{"compound": "Ge4F4IBr3", "space_group": "Cm, no. 8", "method": "TASK", "calculated bandgap [eV]": 3.80}
{"compound": "Zr2Ni2Sn", "space_group": "Cmmm", "method": "HSE06", "calculated bandgap [eV]": 0.00}
{"compound": "GaSb", "system": "(110)-plane biaxial strain: -3%", "method": "M05", "calculated bandgap [eV]": 1.55, "lab value": "unstrained GaSb (zincblende, F-43m): band gap 0.67 eV (300 K)"}
{"compound": "Ga4P2AsSb", "space_group": "P-4m2, no. 115", "system": "in the In4P2AsSb lattice", "method": "HSE06", "calculated bandgap [eV]": 0.00}
{"compound": "AuPS2", "space_group": "Pm, no. 6", "method": "DD-r2SCANH", "calculated bandgap [eV]": 1.66}
{"compound": "Al6As5N", "space_group": "P31m, no. 157", "method": "GGA-PBEsol", "calculated bandgap [eV]": 0.71}
{"compound": "tetradymite (Bi2Te2S)", "space_group": "R-3m, no. 166", "method": "HSE06", "calculated bandgap [eV]": 0.74, "lab value": "band gap 0.22 eV (polycrystal, from the Seebeck coefficient against temperature)"}
{"compound": "GeSi5", "space_group": "Imm2, no. 44", "method": "GW (G0W0 from r2SCAN)", "calculated bandgap [eV]": 1.19}
{"compound": "Ca2MgPd2", "space_group": "Immm, no. 71", "system": "(001)-plane biaxial strain: +2.4%, cell clamped out of plane", "method": "AM05", "calculated bandgap [eV]": 0.00}
{"compound": "KNCO", "space_group": "R3m, no. 160", "method": "HSE06", "calculated bandgap [eV]": 5.79}
{"compound": "LaGaSi", "space_group": "C2/m, no. 12", "method": "r2SCAN+D4+SOC", "calculated bandgap [eV]": 0.00}
{"compound": "IBr", "space_group": "Cmcm, no. 63", "method": "optB88-vdW", "remark": "doubtful: it relaxed to a cell whose proportions differ from the given one's by over 8%", "calculated bandgap [eV]": 0.99}